Simulation summary

hexagonal intermetallic Ti$_2$Sn (space group P6$_3$/mmc), pressure: 4 GPa
functional: DFT (PBEsol)
atomic volume: 17 A^3/atom
experiment: Ti2Sn (P63/mmc) at ambient pressure: volume 17.81 Å³/atom (diffraction)

KNaTl2I4 (space group P2/m), +3% uniaxial strain along [100]
functional: SevenNet-l3i5 (machine-learned potential)
E(ε) − E(0): 0.941 meV/atom
tension-positive uniaxial stress: 0.237 GPa

tetragonal strontium copper sulfide (SrCu$_2$S$_2$) (space group I4/mmm)
functional: DFT (PBEsol)
bulk modulus B: 80 GPa

reidite (zirconium silicate) (space group I4$_1$/a), +2.4% isotropic strain within the (001) plane
functional: HSE06+BSE
binding energy E$_{bind}$ of the lowest momentum-direct exciton: 0.803 eV
spectral position of the lowest-energy bright exciton: 5.053 eV
RI at 589 nm (incl. excitons): 2.131
experiment: unstrained ZrSiO4 (zircon, I41/amd): refractive index 1.923 (white light)

tetragonal InAl$_4$N$_2$As$_3$ (space group I-4m2)
functional: PET-OMAD-S (machine-learned potential)
G$_{Hill}$: 40.03 GPa
modulus of elasticity (Hill average): 105.4 GPa
C$_{11}$: 157.5 GPa
C$_{12}$: 59.17 GPa
C$_{13}$: 78.84 GPa
C$_{33}$: 114.1 GPa

tetragonal hafnium zirconium silver nitride (Hf$_2$ZrAgN) (space group P4/mmm)
functional: HSE06 hybrid DFT
min. optical phonon freq. at Γ (imag. as negative): 105.6 cm⁻¹

palmierite-type Ba$_3$Nb$_2$O$_8$, -1.6% isotropic strain within the (0001) plane
functional: r2SCAN meta-GGA
remark: without LO-TO splitting
ω$_{max}$(Γ): 859 cm⁻¹

tetragonal ruthenium platinum nickel germanide (RuPtNi$_2$Ge$_2$) (space group P4mm)
functional: HSE06 hybrid DFT
net spin moment: 0.3 μB per atom

trigonal zirconium molybdenum selenide (ZrMo$_2$Se$_8$) (space group P-3m1)
functional: DFT-LDA
atomic volume: 26 A^3/atom

orthorhombic hafnium vanadium tungsten silicide (HfVWSi$_6$) (space group Fmm2)
functional: DFT (PBEsol)
min. optical phonon freq. at Γ (imag. as negative): 108.8 cm⁻¹
electron-phonon interaction constant lambda: 0.304
electron mean free path λ (300 K): 9.382 nm

hexagonal Ti$_4$InSiN$_2$ (space group P-6m2)
functional: r2SCAN+SOC
atomic volume: 13 A^3/atom

Pt2SSeTe2 (space group #160)
functional: HSE06 hybrid DFT
computed band gap: 0.0 eV

monoclinic magnesium aluminum gallium oxide (Mg$_2$Al$_3$GaO$_8$) (space group Cm)
functional: DFT (PBEsol)
atomic volume: 9 A^3/atom

orthorhombic mercury phosphide (HgP$_2$) (space group Pna2$_1$), +1.5% [001] uniaxial strain, lateral dimensions fixed
functional: r2SCAN meta-GGA
mean distance to the closest neighbouring atom: 2.295 Å
shortest center-to-vertex distance in the P coordination polyhedron: 2.182 Å
longest P–X distance (X = first-shell neighbor): 2.579 Å

Cs2BaCl4 (space group I4/mmm)
functional: r2SCAN meta-GGA
remark: doubtful
direction-averaged hole mass m$_h$ (harmonic mean): 3.346 m0

MgIn2GeN4 (space group I-42m)
functional: MGGAC
conduction-band effective mass: 0.16 m0